Computed values

rock-salt europium selenide | r2SCAN+D4 | incompressibility 48 GPa; vs measured: bulk modulus 52 GPa (cubic)
skutterudite iridium triarsenide | revPBE | computed VBM–CBM gap 0.0 eV
K2AgVS4 (space group Fddd) | LDA | E_form -1.0 eV atom⁻¹
lillianite (Pb3Bi2S6) | rev-vdW-DF2 | atomic volume 26 Å3/atom; vs measured: volume 25.89 Å³/atom (diffraction)
BaCuSF (barium copper sulfur fluoride) (space group P4/nmm) | GGA-PBE | lattice parameter a 4.124 Å | unit-cell parameter c 9.108 Å; vs measured: a = 4.123, c = 9.033 Å
α-cobalt(II) iodide | B3LYP (remark: it relaxed far from the starting structure) | E_form -0.5 eV atom⁻¹; vs measured: formation enthalpy -88.7 kJ/mol, or -0.306 eV/atom (298 K)
bixbyite indium oxide (space group Ia-3) | optB86b-vdW | shear modulus of a randomly oriented polycrystal 57.8 GPa | isotropic Young's modulus 154 GPa | polycrystalline Poisson's ratio ν 0.333 | c11 230 GPa | c12 115 GPa | c13 115 GPa; vs measured: In2O3 (phase not stated): Young's modulus 160.03 GPa (film, 298 K, crystallised by plasma bombardment at -800 V bias, on glass, 30 nm indentation depth, nanoindentation)
gamma-lithium aluminate | BEEF-vdW | lattice parameter a 5.235 Å | unit-cell parameter c 6.299 Å; vs measured: a = 5.169, c = 6.268 Å (γ)
BeTe (space group F-43m) | optB86b-vdW | incompressibility 58 GPa; vs measured: bulk modulus 66.8 GPa (zinc blende (B3), powder, 300 K)
berthierite (FeSb2S4) | RPBE (remark: in its own antiferromagnetic order) | magnetic moment 0.0 μB per atom
NaInTe2 (space group I4/mcm) | r2SCANh | lattice parameter a 8.372 Å | unit-cell parameter c 7.247 Å; vs measured: a = 8.33, c = 7.27 Å
rock-salt EuTe (space group Fm-3m) | HSE06+D3 | shear modulus of a randomly oriented polycrystal 26.4 GPa | isotropic Young's modulus 65.0 GPa | polycrystalline Poisson's ratio ν 0.229 | c11 110 GPa | c12 5.0 GPa | c13 5.0 GPa; vs measured: C11 93.6 GPa (single crystal, 77.6 K, ultrasonic velocities), C12 6.7 GPa (single crystal, 77.6 K, ultrasonic velocities)
GdVO4 (gadolinium vanadate) (space group I41/amd) | r²SCAN | lattice parameter a 7.214 Å | unit-cell parameter c 6.340 Å; vs measured: a = 7.223, c = 6.374 Å (293 K, diffraction)
C15 HoIr2 | MACE-MPA-0 (a learned potential that was trained on PBE), at its own relaxed structure and not DFT's | E_form -0.8 eV atom⁻¹
rutile magnesium fluoride | B3LYP (remark: the highest of several in any direction) | Γ-point LO phonon wavenumber 609 cm⁻¹
NbAu2 (space group P6/mmm) | GGA-PBEsol | atomic volume 17 Å3/atom; vs measured: volume 16.89 Å³/atom (diffraction)
WOCl4 (tungsten oxytetrachloride) (space group I4) | HSE (remark: the highest of several in any direction) | Γ-point LO phonon wavenumber 966 cm⁻¹
Ti5Ge3 (space group P63/mcm) | PET-MAD (a learned potential that was trained on r2SCAN), at its own relaxed structure and not DFT's | E_form -0.8 eV atom⁻¹; vs measured: formation enthalpy -558.4 kJ/mol, or -0.7234 eV/atom (powder, 298 K, Knudsen effusion mass spectrometry)
Ag2GeS3 (space group Cmc21) | r2SCAN+D4 | atomic volume 22 Å3/atom; vs measured: volume 22.06 Å³/atom (diffraction)
B2 ZrRu (space group Pm-3m) | BLYP | lattice parameter a 3.313 Å; vs measured: a = 3.253 Å (diffraction)
matlockite-type strontium fluorochloride (space group P4/nmm) | r2SCAN+D4 | computed VBM–CBM gap 6.5 eV
spinel cadmium ferrite (space group Fd-3m) | vdW-DF2 | lattice parameter a 8.933 Å; vs measured: a = 8.69 Å (cF56)
Sr2CuO2Br2 (space group I4/mmm) | r²SCAN | binding energy per atom relative to free atoms 4.45 eV atom⁻¹
AlSb (aluminum antimonide) | r2SCANh | c33 88.8 GPa | c44 42.8 GPa | c66 42.8 GPa; vs measured: C44 41.55 GPa (sphalerite, 300 K, ultrasonic wave propagation)